At the r2SCANh level, RbInSe in Cmcm shows a theoretical Eg of 0.56 eV.
At the r2SCAN+D3(BJ)-ATM level, Sr3CaSn2O8 in Pm shows a ΔEf of -2.69 eV atom⁻¹.
According to DFT-LDA, TaSe2H in No. 160 (remark: without LO-TO splitting) has an ω_max(Γ) of 1351 cm-1.
At the r2SCAN meta-GGA level, In2Al3P4Sb in No. 160 (+2% biaxial strain in (11-20), no Poisson relaxation) shows a strain energy of 10.26 meV/atom and an average of the two in-plane principal stresses (tension taken as positive) of 3.239 GPa.
According to r2SCAN meta-GGA, scheelite-type CaMoO4 in I41/a (+3% biaxial strain in the (110) plane, other dimensions held) has a static dielectric constant ε0 of 12.3. Measurements on unstrained CaMoO4 (scheelite, tetragonal, I41/a) find a static permittivity of 10.79 (ceramic, microwave dielectric measurement).
At the DFT-LDA level, W2IrCu in No. 65 shows a theoretical Eg of 0.00 eV.
At the DFT (PBEsol) level, Nb9Fe2Ru in C2/m (+2% biaxial strain in the (001) plane, other dimensions held) (remark: without LO-TO splitting) shows an ω_max(Γ) of 254 cm-1.
At the OFR2 level, BaMgZn2Ga2 in No. 164 shows a ΔEf of -0.33 eV atom⁻¹.
According to vdW-DF2, WNi in No. 123 (at the lattice parameters of WIr) has a magnetic moment per atom of 0.00 μB/atom.
At the DFT (PBEsol) level, t-hafnium oxide (-1.2% (100) biaxial strain) (remark: without LO-TO splitting) shows an ω_max(Γ) of 669 cm-1. In experiments on unstrained HfO2 (P21/c), the highest zone-centre phonon is 773 cm⁻¹ (Raman scattering).
At the DFT (PBEsol) level, HgYAuGa in No. 216 shows a mean atomic volume of 20.0 Å³/atom.
According to optB88-vdW, ordered Ga0.5Al0.5Sb in No. 160 has a mean atomic volume of 30.0 Å³/atom.